Computed values

| compound | space group | system | measured | theory | remark | result |
|---|---|---|---|---|---|---|
| double perovskite Sr2AlTaO6 | Fm-3m | +3% biaxial strain in the (110) plane, other dimensions held | - | r2SCANh | - | calculated smallest direct gap 4.790 eV |
| alpha-SnS | - | +3% biaxial strain in the (100) plane, other dimensions held | unstrained SnS (orthorhombic puckered-layer (Pmcn), Pnma): smallest direct gap = 1.28 eV (300 K, polarized reflection/transmission) | evGW0@r2SCAN | doubtful: the result may owe much to the strain of another method's geometry | calculated smallest direct gap 2.056 eV |
| YSeO3F | P2_1/m | - | - | HSE | - | calculated smallest direct gap 5.710 eV |
| Pb3S2Se | Cmcm | - | - | HSE | - | calculated smallest direct gap 0.832 eV |
| CaMg2Sb2 | P-3m1 | at 8 GPa | - | GW (G0W0 from PBE) | - | calculated smallest direct gap 2.081 eV |
| In2GaSb3 | I-4m2 | - | - | HSEsol | - | calculated smallest direct gap 0.185 eV |
| CBrN | Pmmn | at 6 GPa | - | rVV10 | - | calculated smallest direct gap 4.282 eV |
| AlBP2 | P3m1 | +2% uniaxial strain along [11-20] | - | mBJ | - | calculated smallest direct gap 1.769 eV |
| KLu2NbO6 | R3 | - | - | r2SCAN+D3(BJ) | - | calculated smallest direct gap 4.008 eV |
| SrTeF6 | Fm-3m | - | - | r²SCAN | - | calculated smallest direct gap 4.832 eV |
| MgCdSSe | P3m1 | +3% biaxial strain in the (0001) plane, other dimensions held | - | evGW0@r2SCAN | - | calculated smallest direct gap 2.527 eV |
| MgAg2SnSSe3 | Cm | - | - | HSE | - | calculated smallest direct gap 1.159 eV |
| KSrHgBi | F-43m | - | - | DD-PBE0 | - | calculated smallest direct gap 0.906 eV |
| B20 RuGe | P2_13 | +1% uniaxial strain along [111] | unstrained RuGe (B20 cubic, P213): band gap = 0.15 eV (ceramic, electrical resistivity) | BEEF-vdW | doubtful: the gap is so narrow that the bands may be crossed or inverted | calculated smallest direct gap 0.215 eV |
| Cd5STe4 | R3m | - | - | rVV10 | doubtful: the gap is so narrow that the bands may be crossed or inverted | calculated smallest direct gap 0.093 eV |
| KCl2 | C2/m | - | - | HSE | - | calculated smallest direct gap 4.242 eV |
| WMo3S8 | P-6m2 | - | - | vdW-DF3-opt1 | - | calculated smallest direct gap 1.564 eV |
| BaCF | C2/m | - | - | HSE | - | calculated smallest direct gap 4.761 eV |
| zinc-blende ZnS | F-43m | +2% uniaxial strain along [110] | unstrained ZnS (β, zincblende, F-43m): band gap = 3.84 eV | Hartree-Fock | - | calculated smallest direct gap 10.17 eV |
| Be2SSe | P-4m2 | at 2 GPa | - | EV93 | - | calculated smallest direct gap 3.259 eV |
| RbZnP | P6_3/mmc | - | - | HSE | - | calculated smallest direct gap 1.405 eV |
| Ga3AlBN5 | R3m | - | - | HSE | - | calculated smallest direct gap 3.771 eV; hole mass (harmonic mean over directions) 0.572 m_e |
| SrO | Pm-3m | - | SrO (NaCl type, Fm-3m): smallest direct gap = 5.79 eV (single crystal, 2 K, direct gap at X point) | r2SCAN+SOC | - | calculated smallest direct gap 3.328 eV |
| KCuO | I4/mmm | +1.5% biaxial strain in the (001) plane | - | DD-r2SCANH | - | calculated smallest direct gap 3.966 eV |
| KAsF6 | R-3 | - | - | GGA-PBEsol | - | calculated smallest direct gap 5.279 eV |
| MgZnO2 | P3m1 | - | MgZnO2 (alloy, P63mc): band gap = 4.5 eV (film) | HSE | - | calculated smallest direct gap 3.519 eV |
| SrHfN2 | P4/nmm | on the lattice of SrTiN2 | - | ωB97X | - | calculated smallest direct gap 6.999 eV |
| InGaAl2Sb2As2 | Cm | +1.2% uniaxial strain along [010] | - | HSE | - | calculated smallest direct gap 0.934 eV; energy relative to the unstrained cell 1.081 meV/atom; uniaxial stress, positive in tension 1.053 GPa |
| Pb3SnS4 | R-3m | - | - | HSE | - | calculated smallest direct gap 0.531 eV |
| InAlP2 | P3m1 | at 1 GPa | Al0.5In0.5P (alloy, F-43m): smallest direct gap = 2.61 eV (film, 6e+17 carriers per cm³, p-type cladding layer in laser structure, photoreflectance) | GLLB-SC | - | calculated smallest direct gap 2.746 eV |
| ScAgS2 | P-42_1m | - | - | r²SCAN | - | calculated smallest direct gap 0.962 eV |
| FrK2I2Br | Cm | - | - | r²SCAN | - | calculated smallest direct gap 4.195 eV |